First-principles data

Q: What does HISS give for ordered Hf₀.₁₂₅Zr₁.₈₇₅S in P3m1, No. 156?
A: The DOS near EF (about ±0.4 eV) is 0.322 states/eV per atom.

Q: What does HSE06 give for AgCu₂AsSe₄ in Fmm2, No. 42?
A: The average volume per atom is 23.0 Å³ per atom.

Task: estimate the HSE12 result for the (001) surface plane of vanadium titanium oxide (V₂TiO₅) in Cmcm, No. 63 (14.6 Å film).
Answer: theoretical band gap Eg 2.64 eV

Q: What does SevenNet-l3i5 (machine-learned potential) give for Zr4NiP in P4/mcc?
A: The E_form is -0.64 eV atom⁻¹.

Task: estimate the r2SCAN result for a neutral Mo-on-V antisite (next to 4 Mo and 4 V) in V5Mo4 in I4/mmm (27-atom cell, Mo-rich).
Answer: defect formation enthalpy ΔHf -0.38 eV

Task: estimate the HISS result for a (100) film of Ti7Nb3 (about 13 Å thick (on the ordered crystal's own axes), with Ta for the outermost Ti).
Answer: vacuum work function 3.60 eV

Task: estimate the r2SCAN result for tellurium(311) surface in Pm3̄m, No. 221 (10.5 Å film).
Answer: theoretical band gap Eg 0.00 eV
In the lab, bulk Te (helical chains) shows a band gap of 0.33 eV.

Q: What does HSE06 give for the (101̄0) surface plane of Sr-Rh-Zn compound SrRh₂Zn in R3̄m, No. 166 (7.6 Å film) (remark: doubtful: it includes the strain energy of another functional's geometry)?
A: The surface energy is 1.28 J/m^2.

Task: estimate the OFR2 result for a neutral Mg vacancy (site 3 of 3) in CaMg5Sc4 in P4/mmm (40-atom cell).
Answer: DOS near EF (about ±0.4 eV) 1.084 states/eV per atom

Task: estimate the HSE06 result for the (001) surface of SrCa2Ir in Cmcm (13.8 Å film) (remark: doubtful: it includes the strain energy of another functional's geometry).
Answer: surface energy 0.45 J/m^2

Q: What does LDA give for potassium niobate in Pm3̄m, No. 221?
A: The bulk modulus is 209 GPa.
Experiment gives KNbO3 (Amm2) a bulk modulus of 142 GPa (high-pressure X-ray diffraction).

Task: estimate the r2SCAN result for CaPtGe in P213.
Answer: mass density 7.598 g cm⁻³, mean nearest-neighbour (NN) spacing 2.644 angstrom, cell parameter a 6.456 angstrom and mean bond length at the Ge site for 3-fold coordination 2.379 angstrom

Q: What does HSE06 give for cesium gold sulfide (CsAuS₂) in P4/mbm, No. 127?
A: The bulk modulus is 24 GPa.

Q: What does r2SCAN give for neutral V_Mo (site 1 of 5) in W-Mo-Ir-Pt compound WMo₅Ir₄Pt₂ in Pmm2, No. 25 (48-atom cell)?
A: The mean radial displacement of the defect's first coordination shell (positive outward) is -0.016 angstrom and the maximum change in position of a host atom is 0.059 angstrom.

Task: estimate the r2SCAN result for the (10-10) surface of Zr2AgZn6 in P6/mmm (13.1 Å film).
Answer: theoretical band gap Eg 0.00 eV

Task: estimate the MACE-MPA-0 (machine-learned potential) result for hafnium zirconium titanium nitride (HfZr₂TiN₄) in P6̄m2, No. 187.
Answer: bulk modulus 245 GPa

Q: What does HSE06 give for the Ir-Fe-Ru compound IrFe₄Ru₄ in I4/mmm, No. 139?
A: The net magnetic moment μ is 1.32 Bohr magnetons per atom.

Task: estimate the vdW-DF2 result for the (110) surface plane of Ni-Cu-Al compound NiCuAl₂ in Fm3̄m, No. 225 (4.1 Å film) (remark: doubtful: it includes the strain energy of another functional's geometry).
Answer: surface energy 0.78 J/m^2

Task: estimate the vdW-DF3-opt2 result for the (100) surface plane of Ca-Pt-Ga compound CaPt₂Ga₂ in P4/nmm, No. 129 (8.2 Å film).
Answer: DOS near EF (about ±0.2 eV) 0.469 states/eV per atom

Q: What does r2SCAN give for tantalum pentoxide in Pmmn, No. 59?
A: The cell parameter a is 3.836 angstrom, the b-axis lattice constant is 13.01 angstrom and the c-axis lattice parameter is 3.876 angstrom.

Task: estimate the PBEsol result for the (101) surface plane of Sc-Cr-Ga compound ScCr₂Ga₄ in I4/mmm, No. 139 (7.8 Å film) (remark: doubtful).
Answer: net magnetic moment μ 0.01 Bohr magnetons per atom

Task: estimate the LDA result for a neutral Bi vacancy (site 3 of 4) in SrLa2Bi9 in P4/mmm (24-atom cell, from the pure elements) (remark: doubtful: it includes the strain energy of another functional's geometry).
Answer: defect formation enthalpy ΔHf 1.15 eV

Task: estimate the r2SCAN+rVV10 result for Fe_Pd in barium lanthanum palladium oxide (BaLa₂PdO₅) in P4/mbm, No. 127 (1 in 4).
Answer: total spin magnetic moment of the cell 4 μ_B and maximum site-projected spin moment 3.433 μ_B

Task: estimate the HSE06 result for LaYSc₂Zn₂In₂ in P4̄m2, No. 115.
Answer: E_form -0.40 eV atom⁻¹

Task: estimate the PBEsol result for Fe substituting for Ti in Sr3Ti2RhO9 in P-3m1 (1 in 6) (remark: doubtful: the cell isn't fully relaxed).
Answer: substitution energy 6.23 eV

Task: estimate the r2SCAN result for the (001) surface plane of W-Rh compound WRh₂ in I4₁/amd, No. 141 (5.7 Å film).
Answer: mean nearest-neighbour (NN) spacing 2.680 angstrom, extent of the slab's atomic coordinates along the surface normal 3.772 angstrom and minimum interatomic distance 2.670 angstrom

Q: What does HSE06 give for a (0001)-oriented film of Ag-Ga compound Ag₃Ga₂ (about 11 Å thick, with In for the outermost Ga)?
A: The vacuum work function is 3.85 eV.

Task: estimate the PBEsol result for Bi substituting for Fe in LiLa2FeO6 in R-3 (1 in 4) (remark: not the ground state).
Answer: substitution energy 2.65 eV

Q: What does HISS give for rhodium iridium telluride (RhIr₂Te₆) in C2/m, No. 12?
A: The DOS near EF (about ±0.2 eV) is 0.165 states/eV per atom.

Task: estimate the PBEsol result for ordered In₀.₂₅Al₀.₇₅N(112̄0) surface in R3m, No. 160 (4.8 Å film).
Answer: surface energy 1.99 J/m^2

Task: estimate the r2SCAN+D3(BJ)-ATM result for neutral Rh_Sc in scandium rhodium carbide (ScRh₃C) in Pm3̄m, No. 221 (35-atom cell) (remark: doubtful: the moment doesn't fit the electron count, so bands are partly filled on this k-mesh).
Answer: total spin magnetic moment of the cell 2.514 μ_B and maximum site-projected spin moment 1.510 μ_B

Q: What does PET-OMat-S (machine-learned potential) give for the (100) surface plane of V-Ru-Ni compound V₄Ru₄Ni₅ in I4/m, No. 87 (13.8 Å film)?
A: The surface energy is 2.79 J/m^2.